compound  space group  system  theory  result  measured
CdZn4S5  R3m  -1% [0001] uniaxial strain  GGA-PBEsol  a 3.852 Å; lattice constant c 47.11 Å; crystal density 4.396 g cm⁻³; average nearest-neighbor distance ⟨d_NN⟩ 2.329 Å; shortest Zn nearest-neighbour distance 2.304 Å; distance from zinc to the furthest atom in its first coordination sphere 2.341 Å  -
Ni13Hg6Tl3  P-3m1  -  GGA-PBE  a 8.634 Å; lattice constant c 5.251 Å  -
ThCr2B6  Immm  -2% [001] uniaxial strain  r²SCAN  a 3.114 Å; b lattice parameter 6.591 Å; lattice constant c 8.174 Å; crystal density 7.934 g cm⁻³; average nearest-neighbor distance ⟨d_NN⟩ 1.938 Å; shortest Th nearest-neighbour distance 2.835 Å  ThCr2B6 (Immm): a = 3.158, b = 6.591, c = 8.364 Å (X-ray diffraction, on the paper's own axes)
SnSTe  F-43m  -  GGA-PBE  a 11.26 Å; crystal density 5.184 g cm⁻³; average nearest-neighbor distance ⟨d_NN⟩ 2.746 Å  -
PtPdNi2Si4  Pm  +2.25% uniaxial strain along [010]  GGA-PBEsol  a 5.311 Å; b lattice parameter 3.494 Å; lattice constant c 5.737 Å; crystal density 8.286 g cm⁻³; average nearest-neighbor distance ⟨d_NN⟩ 2.320 Å; shortest Si nearest-neighbour distance 2.296 Å  -
Ag6CSe  P-6m2  pressure: 12 GPa  GGA-PBEsol  a 4.320 Å; lattice constant c 7.606 Å; crystal density 9.971 g cm⁻³; average nearest-neighbor distance ⟨d_NN⟩ 2.394 Å; average first-shell bond length around the Ag site 2.577 Å  -
AuAg2Sn  Pmm2  +1.6% biaxial strain in the (010) plane  GGA-PBEsol  a 3.063 Å; b lattice parameter 9.197 Å; lattice constant c 5.421 Å; crystal density 11.56 g cm⁻³; average nearest-neighbor distance ⟨d_NN⟩ 2.861 Å; shortest Au nearest-neighbour distance 2.828 Å  -
rock-salt AgCl  Fm-3m  -  r²SCAN  a 5.541 Å; crystal density 5.596 g cm⁻³; average nearest-neighbor distance ⟨d_NN⟩ 2.771 Å  a = 5.547 Å (sodium chloride structure), density = 5.6 g/cm³ (cerargyrite)